Simulation summary

Calculations on Fe1 Mn1 Ni8 (space group P4/m) with r2SCAN yield a magnetic moment per atom of 1.23 μ_B/atom. Calculations on N4 W2 Zr1 (space group Cc) with HSE06 yield a calculated energy band gap of 1.27 eV. Calculations on ordered In0.5Al0.5S (space group Cc) with r2SCAN+rVV10 yield a magnetic moment per atom of 0.00 μ_B/atom. Calculations on Cr1 Mo2 S8 W1 (space group Cmcm) with HSE06+D3 yield a calculated energy band gap of 0.55 eV. With r2SCAN, we obtain for Al6 Ga4 Hf1 O20 Pb3 (space group C2/m) a ρ_calc of 6.02 g cm⁻³, an energy above the lowest-energy combination of other phases of 31 meV atom⁻¹ and a cohesive energy (E_coh) of 5.67 eV/atom. Calculations on the (31-1) facet of N3 Y2 Zr2 (space group C2/m) with r2SCAN yield a surface energy of 1.30 J m-2. With r2SCAN, we obtain for Ba4 Ga5 Mg5 Na5 Se20 Sr1 (space group P1) a mean atomic volume of 27.6 A^3/atom. With PBEsol+U, we obtain for Cr1 O4 Ta1 (space group P-421m) (remark: without LO-TO splitting) a top zone-centre optical mode of 846 1/cm. With r2SCAN+rVV10, we obtain for Cs1 S3 Sc1 Zn1 (space group Cmcm) a mean atomic volume of 24.6 A^3/atom. Calculations on Cu1 O2 Ru1 (space group P21/m) with r2SCAN+U yield a bulk modulus B_0 of 162 GPa. Calculations on O2 Pd1 Si1 (space group P63/mmc) with r2SCAN yield a mean atomic volume of 13.4 A^3/atom. With r2SCAN, we obtain for C2 Hf1 Sc1 (space group R-3m) a formation energy from the elements of -0.72 eV/atom. When Be1 Ge1 N2 (Pmc21) is measured, the band gap is 4.9 eV (powder, diffuse reflectance). Calculations on Be1 Ge1 N2 (space group Pmc21) with evGW0 from r2SCAN yield a minimum direct band gap (evGW0) of 5.51 eV. Calculations on the (110) surface of La3Sc2Ga3O12 (space group Ia-3d) with r2SCAN (remark: perhaps lowered by a distortion) yield a surface energy of 2.06 J m-2. As measured, As3 Cs5 Si1 (Pnma) has a volume of 38.42 Å³/atom (diffraction). Calculations on As3 Cs5 Si1 (space group P-62m) with r2SCAN yield a mean atomic volume of 47.5 A^3/atom. Calculations on Bi1 P1 S6 Si1 Sn1 (space group R3) with r2SCAN yield a magnetic moment per atom of 0.00 μ_B/atom.